Simulation summary

According to MS1, WLuSr₂O₆ (space group C2/m) (+6.75% [100]/[010] shear strain) has an average DOS within approximately ±0.2 eV of the Fermi level of 0.355 states/eV per atom.

At the vdW-DF2 level, Pt₂IrNb₃ (space group P4/mmm) shows an average DOS within approximately ±0.2 eV of the Fermi level of 0.790 states/eV per atom.

As measured, Sr2YNbO6 (P21/c) has a volume of 14.05 Å³/atom (293 K, diffraction). At the MACE-MPA-0+D3(BJ) (machine-learned potential) level, strontium yttrium niobate (space group C2/m) shows a cell volume per atom of 14.4 A^3/atom.

According to LDA, ZnAgIn₂Ba (space group I4mm) has a calculated E_g of 0.00 eV.

According to HSE12s, GaAg₂YS₄ (space group I4̄) has a lowest optical-branch frequency at the BZ center (negative for an imaginary mode) of 38.13 cm^-1.

According to HSE06, Ti₄CN₃ (space group Amm2) has an average DOS within approximately ±0.2 eV of the Fermi level of 0.246 states/eV per atom, a spin polarization near the Fermi level of 16.14 % and a largest atomic spin magnetic moment of 0.421 μ_B.

According to PET-OMat-S (machine-learned potential), GaPtCa₂N (space group P4/mmm) has a cell volume per atom of 19.8 A^3/atom.

Experiment gives Ag3AsS4 (Pmn21) a volume of 22.33 Å³/atom (diffraction). According to r²SCAN+D4, silver thioarsenate (space group Pmn2₁) has a cell volume per atom of 21.9 A^3/atom.

According to PET-OMAD-S+D3(BJ) (machine-learned potential), Zr2SnS5Se (space group P3m1) (at 3 GPa) has a cell volume per atom of 19.9 A^3/atom.

According to HSE06, Au₂Te₂Se (space group C2/m) has a lowest optical-branch frequency at the BZ center (negative for an imaginary mode) of -46.89 cm^-1.

At the PBEsol level, In₂Cs₃I₅ (space group C2/m) shows a v_t (polycrystal) of 1.065 km/s and a Debye temperature from elastic constants of 97.50 K.

According to LDA, Hg₂CdTe₃ (space group P3m1) has a cell volume per atom of 32.5 A^3/atom.

According to rVV10, MnPtTe₄ (space group P2/m) (remark: not the ground state) has a lowest optical-branch frequency at the BZ center (negative for an imaginary mode) of 65.01 cm^-1.

According to LDA, thallium hexafluorophosphate (space group R3̄m) ((0001) in-plane biaxial strain of +1.6%, no out-of-plane cell relaxation) has an E_strain of 1.228 meV per atom and an average of the two in-plane principal stresses (tension taken as positive) of 1.072 GPa.

According to PBEsol, Na₃TeF (space group Pm3̄m) (6 GPa) has a static relative permittivity of 7.7.

At the rMGGAC level, AlBN₂ (space group Pm) shows a calculated direct gap E_g,dir of 3.865 eV.

According to PBEsol, CdZn3TeSe3 (space group Pm) (remark: doubtful) has a mean clamped-ion dielectric constant of 8.141 and a static refractive index n(0) averaged over directions of 2.853.

At the SevenNet-0 (machine-learned potential) level, W₂TaCN₂ (space group Cm) shows a Voigt–Reuss–Hill shear modulus of 114.5 GPa, a VRH Young's modulus of 308.0 GPa, a Poisson's ratio from the Hill-averaged bulk and shear moduli of 0.345, an aggregate compressional wave velocity V_P of 5.625 km/s, a v_t (polycrystal) of 2.738 km/s and a Debye temperature from elastic constants of 416.1 K.

According to HISS+SOC, BiK₂CsF₆ (space group R3) (remark: doubtful) has a directionally averaged hole effective mass (harmonic mean) of 7.015 m_0.

According to PBEsol, IrAgCs₂Cl₆ (space group P3̄m1) (remark: without LO-TO splitting) has a highest Γ-point phonon frequency of 313 cm^-1.

At the PET-OMat-S (machine-learned potential) level, AlBP2 (space group Pmn21) (+1.5% uniaxial strain along [100]) shows an orientation-averaged phonon thermal conductivity at room temperature of 51.64 W/(m·K) and a lattice thermal conductivity (κ_xx + κ_yy + κ_zz)/3 at room temperature with one isotope per element of 52.26 W/(m·K).

At the rVV10 level, PSe₂S₃F (space group P1) (remark: without LO-TO splitting) shows a highest Γ-point phonon frequency of 632 cm^-1.

In the lab, Ca2Pb (phase not stated) shows a band gap of 0.46 eV (298 K, from conductivity slope or optical absorption edge, not stated which). At the HSE06 level, Ca2Pb (space group Fm-3m) shows a calculated E_g of 1.02 eV.

According to SevenNet-0 (machine-learned potential), NbTa₃Li₄O₁₂ (space group Im3̄m) has a lowest optical-branch frequency at the BZ center (negative for an imaginary mode) of -256.3 cm^-1.